Simulation summary

tetragonal LiY2AuO2Te2 in P-4m2, using the LiLa2AuO2Te2 cell parameters by GGA-PBEsol -> calculated minimum vertical band gap 1.004 eV
tetragonal AlNiPt2 in P4/mmm by HSEsol -> density of electronic states g(E) within roughly 0.4 eV on either side of the Fermi level 0.270 states/eV per atom, DOS spin polarization near EF -40.26 %, max. Γ phonon freq. (computed cell) 295.7 cm⁻¹, largest on-site spin moment 0.995 Bohr magnetons
hexagonal CaAgP in P63/mmc by HISS -> atomic volume 21.0 Å³/atom [experiment: CaAgP (P-62m): volume 19.93 Å³/atom (diffraction)]
ZrIr2Zn in P4/mmm by r²SCAN -> density of electronic states g(E) within roughly 0.2 eV on either side of the Fermi level 0.218 states/eV per atom, isotropically averaged Drude plasma energy 4.071 eV, in-plane Drude plasma frequency 3.819 eV, Drude plasma energy ħω_p along the c axis 4.532 eV, ρ × λ (directional average) 21.47 10⁻¹⁶ Ω m², ρ0λ within the basal plane 24.48 10⁻¹⁶ Ω m²